DFT results

compound  symmetry  system  functional  remark  result  measured
layered LCO  -  ε_biax = -3% in the (10-10) plane  WC  doubtful  hole conductivity effective mass (directional harmonic mean) 3.643 m0  -
InY₂N₃  P-3m1  constrained to the Sc₂InN₃ lattice  GGA-PBEsol  -  hole conductivity effective mass (directional harmonic mean) 0.392 m0  -
BeCdSSe  P3m1  -  LDA  -  hole conductivity effective mass (directional harmonic mean) 0.446 m0; Voigt–Reuss–Hill shear modulus 28.68 GPa; VRH-averaged elastic modulus E 75.76 GPa; C11 100.2 GPa; C12 47.72 GPa  -
rock-salt sodium fluoride  Fm-3m  P = 4.5 GPa  GGA-PBE  -  hole conductivity effective mass (directional harmonic mean) 2.278 m0  -
gallium phosphide (GaP)  -  -  rSCAN  -  hole conductivity effective mass (directional harmonic mean) 0.223 m0  hole mass 0.5 m_e (298 K)
AlBAs₂  P-4m2  -  PBEsol+SOC  -  hole conductivity effective mass (directional harmonic mean) 0.212 m0  -
NaNO2  Imm2  +1% biaxial strain in the (010) plane, other dimensions held  r²SCAN  doubtful  hole conductivity effective mass (directional harmonic mean) 9.060 m0  -
zinc silicon nitride (ZnSiN₂)  P3m1  ε_biax = -1% in the (0001) plane  GGA-PBEsol  -  hole conductivity effective mass (directional harmonic mean) 0.655 m0; Voigt–Reuss–Hill shear modulus 96.99 GPa; VRH-averaged elastic modulus E 249.9 GPa; C11 339.0 GPa; C12 136.9 GPa  -
cubic boron arsenide  -  uniaxially strained by +4.5% along [111]  SCAN  -  hole conductivity effective mass (directional harmonic mean) 0.242 m0; strain energy 27.69 meV atom⁻¹; uniaxial stress (tension positive) 14.01 GPa  -
bismuth oxyselenide (Bi₂O₂Se)  I4/mmm  ε_biax = +2.25% in the (001) plane, all other strains zero  r²SCAN  -  hole conductivity effective mass (directional harmonic mean) 0.521 m0  unstrained Bi2O2Se (I4/mmm): hole mass 0.3 m_e (single crystal, transverse, ARPES)
aluminum nitride (AlN)  -  ε_biax = -2% in the (0001) plane  GGA-PBE  -  hole conductivity effective mass (directional harmonic mean) 0.862 m0; strain energy 12.68 meV atom⁻¹; average in-plane normal stress (+ tensile, − compressive) -9.750 GPa  -
c-boron nitride  -  -  mBJ  -  hole conductivity effective mass (directional harmonic mean) 0.557 m0  -